Simulation summary

MoCl3 in Pm-3m, 1 GPa by MS-PBEl -> reflectance at 589 nm 8.904 %, index of refraction at 589 nm 0.580, optical constant k at λ = 589 nm 0.223, index of refraction at 193 nm 1.454
cubic PuAl3, (001)-plane biaxial strain: +4.5% by DFT-LDA -> average volume per atom 19.2 Å³ per atom
MgCu2TiSe4 in I-4 by r²SCAN -> heat of formation -0.87 eV atom⁻¹
Mn6SiGeC2 in I-42m, ε_biax = +3% in the (001) plane, all other strains zero by r²SCAN -> mean NN distance 2.107 Å, d_min(Si–first shell) 2.464 Å, longest Si bond length in the first coordination shell 2.700 Å
Y3PdZn2Al3 in P-62m by SevenNet-l3i5 (machine-learned potential) (remark: without LO-TO splitting) -> top zone-centre optical mode 279 cm⁻¹
Mg3Pt2In2 in R-3m, in the unit cell of Mg3Ni2In2 by GGA-PBEsol -> C33 176.2 GPa, C44 31.98 GPa, Poisson's ratio (Voigt–Reuss–Hill average) 0.379, longitudinal wave speed c_L in a polycrystal 4.415 km s⁻¹, aggregate shear-wave velocity V_S 1.948 km s⁻¹, elastic Debye temperature θ_D 252.8 K
MgZn3Hg2S2Se4 in Cm by PET-OMat-S+D3(BJ) (machine-learned potential) -> average volume per atom 24.1 Å³ per atom
weberite-type La3NbO7 in Pnma, (100)-plane biaxial strain: -1.2% by HISS -> calculated minimum direct band gap 5.124 eV, directional harmonic mean hole mass ⟨1/m_h*⟩⁻¹ 2.015 m0
CsLaPbF6 in P321, P3 site ordering, fraction of unlike pairs = 40% by PET-MAD-S 1.6 (machine-learned potential) -> heat of formation -3.51 eV atom⁻¹
CaB2O4 in Cccm by MACE-MPA-0 (machine-learned potential) -> average volume per atom 10.0 Å³ per atom; vs experimental value: CaB2O4 (Pccn): volume = 10.35 Å³/atom (diffraction)
HfZrTa6Ge4 in Amm2 by GGA-PBEsol (remark: without LO-TO splitting) -> top zone-centre optical mode 277 cm⁻¹
Na3AuTe2 in I4_132, under uniaxial strain of +2.4% in the [111] direction by HSE -> cell length a 11.45 Å, density 4.614 g/cm³, mean NN distance 2.893 Å, d_min(Na–first shell) 3.182 Å, longest Na bond length in the first coordination shell 3.613 Å, average Poisson strain -0.658 %